{"formula": "antiperovskite Co4N", "case": "at 8 GPa", "xc": "WC", "mean atomic volume [Å³/atom]": 9.7}
{"formula": "Mn3Co3Pt2Ni2", "sg": "P4mm", "xc": "DFT (PBEsol)", "mean atomic volume [Å³/atom]": 12.2}
{"formula": "CdZn3PbO6", "sg": "R3m", "xc": "DFT (PBEsol)", "mean atomic volume [Å³/atom]": 13.1}
{"formula": "Sc5Ni", "sg": "C2/m", "case": "at 2 GPa", "xc": "DFT (PBEsol)", "mean atomic volume [Å³/atom]": 20.2}
{"formula": "AlBiS", "sg": "Cmc21", "xc": "vdW-DF", "mean atomic volume [Å³/atom]": 29.7}
{"formula": "Hf2Ir2Co2InAl", "sg": "P-4m2", "xc": "DFT (PBEsol)", "mean atomic volume [Å³/atom]": 15.1}
{"formula": "Nb2Ru7Co", "sg": "P3m1", "xc": "DFT (PBEsol)", "mean atomic volume [Å³/atom]": 13.9}
{"formula": "C2H6Hg", "sg": "P21/c", "case": "at 1.5 GPa", "xc": "r2SCAN+rVV10", "mean atomic volume [Å³/atom]": 9.3}
{"formula": "Ti2CuAl", "sg": "Pmmm", "case": "+1.5% biaxial strain in the (001) plane", "xc": "EAM (force field)", "remark": "doubtful: it relaxed to a cell whose proportions differ from the given one's by over 8%", "mean atomic volume [Å³/atom]": 16.3}
{"formula": "Gd2S3-type Y2O3", "sg": "Pnma", "case": "-0.8% biaxial strain in the (001) plane", "xc": "r2SCAN meta-GGA", "mean atomic volume [Å³/atom]": 12.7, "experiment": "unstrained Y2O3 (Ia-3): volume = 14.91 Å³/atom (diffraction)"}
{"formula": "rhombohedral BiAlO3", "sg": "R3c", "case": "+2.4% uniaxial strain along [11-20]", "xc": "r2SCAN meta-GGA", "mean atomic volume [Å³/atom]": 11.2}
{"formula": "C10H10Br6IN2P", "sg": "C2/m", "xc": "HSE06+D3", "mean atomic volume [Å³/atom]": 16.6}